According to r2SCAN, Ge substituting for Ga (next to 3 N and 1 P) in Ga3N2P in R3 (1 in 12) has a lattice constant a of 5.953 Å, a lattice parameter c of 16.69 Å, an average of the 4 shortest interatomic distances from the doping site of 2.199 Å and a lattice volume change on a per-atom basis of 0.970 %.
At the r2SCAN level, CdHgZn₂S₄ in Pm, monoclinic shows a lattice constant a of 6.867 Å, a unit-cell edge length b of 3.971 Å and a lattice parameter c of 6.978 Å.
According to r2SCAN, ScFeC2 in P4/nmm has a lattice constant a of 3.322 Å, a lattice parameter c of 7.489 Å, a calculated density of 5.015 g cm⁻³, a nearest-neighbor distance averaged over all atoms of 1.771 Å and a shortest interatomic distance d_min of 1.386 Å.
According to r2SCAN, strontium on the calcium site (SrCa) in CaPbHf₂O₆ in Imm2, orthorhombic (1 out of 4) has a lattice constant a of 5.787 Å, a unit-cell edge length b of 8.079 Å, a lattice parameter c of 5.772 Å, an average of the 5 shortest interatomic distances from the doping site of 2.560 Å and a lattice volume change on a per-atom basis of 0.787 %.
According to r2SCAN, cobalt on the tin site (CoSn) in perovskite BaSnO₃ (1 out of 8) has a lattice constant a of 4.113 Å, an average of the 6 shortest interatomic distances from the doping site of 2.008 Å and a lattice volume change on a per-atom basis of -1.285 %.
According to r2SCAN, Nb₄B₂SnGe in P-6m2, hexagonal has a lattice constant a of 3.313 Å and a lattice parameter c of 13.19 Å.
At the r2SCAN+rVV10 level, HgInCl in I4/mmm, tetragonal shows a lattice constant a of 4.353 Å and a lattice parameter c of 17.49 Å.
At the PBEsol level, Sc₆FeTe₂ in P-62m, hexagonal shows a lattice constant a of 7.613 Å and a lattice parameter c of 3.737 Å. When it is measured, a = 7.665, c = 3.823 Å (polycrystal, 1.5 K, neutron diffraction).
At the r2SCAN level, germanium on the gallium site (GeGa) in ZnGa₂Se₄ in P-42m, tetragonal (1 out of 8) shows a lattice constant a of 5.495 Å, a lattice parameter c of 5.626 Å, an average of the 4 shortest interatomic distances from the doping site of 2.545 Å and a lattice volume change on a per-atom basis of 1.133 %.
According to r2SCAN, Y6GeP2Se3 in P-1 has a lattice constant a of 4.063 Å, a unit-cell edge length b of 8.189 Å and a lattice parameter c of 9.139 Å.
According to PBEsol, Fe₇GaAl₄ in P-3m1, trigonal has a lattice constant a of 4.043 Å and a lattice parameter c of 10.09 Å.
According to PBEsol, Pd₅Ni₄ in Immm, orthorhombic has a lattice constant a of 2.675 Å, a unit-cell edge length b of 8.002 Å and a lattice parameter c of 10.82 Å.
According to r2SCAN, Hf₅Mn₄Fe in P4/mmm, tetragonal has a lattice constant a of 3.207 Å, a lattice parameter c of 16.88 Å, a calculated density of 11.17 g cm⁻³, a nearest-neighbor distance averaged over all atoms of 2.813 Å and a shortest interatomic distance d_min of 2.742 Å.
At the PBEsol level, LaIrPtGa2 in Cmme shows a lattice constant a of 6.089 Å, a unit-cell edge length b of 6.103 Å and a lattice parameter c of 10.11 Å.
According to r2SCAN, CdZn₄Se₄Te in I-4m2, tetragonal has a lattice constant a of 4.134 Å, a lattice parameter c of 29.28 Å, a calculated density of 5.425 g cm⁻³, a nearest-neighbor distance averaged over all atoms of 2.504 Å and a shortest interatomic distance d_min of 2.470 Å.
At the PBEsol level, Ti₄Cu₂O in Fd-3m, cubic shows a lattice constant a of 11.30 Å. When it is measured, a = 11.47 Å (E9_3).